Computed values

Li2NbBiO6 (space group R3), R3 order with 54% unlike pairs
functional: MACE-MPA-0+D3(BJ) (machine-learned potential)
volume: 11.9 Å³/atom

CoNiSi4 (space group P4/mmm), +1.5% biaxial strain in the (001) plane
functional: CHGNet 0.3.0 (machine-learned potential)
volume: 13.1 Å³/atom

hafnium titanium selenide (HfTi4Se10) (space group P-3m1, no. 164), +1.2% biaxial strain in the (0001) plane
functional: PBE+D3(BJ)
volume: 21.6 Å³/atom

MgBi intermetallic (space group P-6m2, no. 187)
functional: PET-OMAD-S (machine-learned potential)
volume: 26.7 Å³/atom

MgLi2 intermetallic (space group Fd-3m, no. 227), +1% biaxial strain in the (001) plane
functional: MEAM (force field)
volume: 20.8 Å³/atom

Nb3W2Mo2 intermetallic (space group Fmm2, no. 42), +0.75% biaxial strain in the (001) plane
functional: DFT (r2SCAN)
volume: 16.8 Å³/atom

potassium strontium cadmium antimonide (K2SrCdSb2) (space group Pmc2_1, no. 26)
functional: PET-MAD-S 1.6 (machine-learned potential)
volume: 33.6 Å³/atom

yttrium cobalt aluminum silicide (YCo3AlSi) (space group P6/mmm, no. 191)
functional: DFT (PBE)
volume: 14.2 Å³/atom

Al2B2N3As (space group P-6m2, no. 187)
functional: DFT (LDA)
volume: 13.1 Å³/atom

indium gallium nitride (InGa2N3) (space group Imm2, no. 44)
functional: PBEsol+D3(BJ)
volume: 12.6 Å³/atom

lithium silver chloride (LiAgCl2) (space group R-3m, no. 166), -0.8% uniaxial strain along [1-100]
functional: optB88-vdW
volume: 19.6 Å³/atom

CdZnSSe (space group Pmm2), -0.8% biaxial strain in the (001) plane
functional: SevenNet-0 (machine-learned potential)
volume: 24.7 Å³/atom

VAg3 intermetallic (space group Pm-3m, no. 221), -1% uniaxial strain along [111]
functional: DFT (PBE)
volume: 17.6 Å³/atom

Al4C2Si (space group R3m, no. 160)
functional: PET-MAD-S 1.6 (machine-learned potential)
volume: 13.7 Å³/atom

α-PbF2
functional: DFT (r2SCAN)
volume: 16.0 Å³/atom
observed: volume = 15.91 Å³/atom (diffraction)

GdB12 (space group Fm-3m)
functional: MACE-MPA-0 (machine-learned potential)
volume: 8.2 Å³/atom

SbB5N6 (space group R32, no. 155)
functional: GFN1-xTB (tight binding)
volume: 10.2 Å³/atom

PbSrZrSnO6 (space group F-43m, no. 216)
functional: DFT (PBEsol)
volume: 13.8 Å³/atom

In2ScAlN4 (space group Cm), +1% uniaxial strain along [100]
functional: WC
volume: 14.0 Å³/atom

tantalum niobium oxide (TaNbO4) (space group Cmmm, no. 65), at 8 GPa
functional: DFT (PBE)
volume: 11.6 Å³/atom

lanthanum bismuth aluminum oxide (LaBiAl2O6) (space group R32, no. 155), +0.75% biaxial strain in the (0001) plane
functional: DFT (PBE)
volume: 11.2 Å³/atom

SnGeS2 (space group P4/mmm)
functional: DFT (r2SCAN)
volume: 22.2 Å³/atom

FeMoPSb (space group P3m1, no. 156)
functional: DFT (PBEsol)
volume: 15.2 Å³/atom

HfTi3O8 (space group C222), -1.2% uniaxial strain along [010]
functional: DFT (LDA)
volume: 11.6 Å³/atom

tantalum titanium silicide (Ta2TiSi6) (space group C222, no. 21), -1% uniaxial strain along [010]
functional: MACE-MPA-0 (machine-learned potential)
volume: 14.2 Å³/atom

Sn2Pt2S7Se (space group Cm), +3% uniaxial strain along [100]
functional: r2SCAN+D3(BJ)
volume: 22.1 Å³/atom

niobium tungsten molybdenum selenide (NbW2MoSe8) (space group Pmm2, no. 25), -3% uniaxial strain along [001]
functional: GFN1-xTB (tight binding)
volume: 18.3 Å³/atom

GeHf2N4 (space group Pm)
functional: optB88-vdW
volume: 15.5 Å³/atom

C40 NbSi2
functional: DFT (PBEsol)
volume: 14.4 Å³/atom
observed: volume = 14.60 Å³/atom (diffraction)

PtAgCuAl intermetallic (space group Pmmm, no. 47), +0.5% uniaxial strain along [010]
functional: MACE-MPA-0 (machine-learned potential)
volume: 14.6 Å³/atom

WMoO6 (space group P4/mmm)
functional: DFT (PBE)
volume: 13.9 Å³/atom

MoRu3 intermetallic (space group P3m1, no. 156), +3% uniaxial strain along [0001]
functional: DFT (r2SCAN)
volume: 14.3 Å³/atom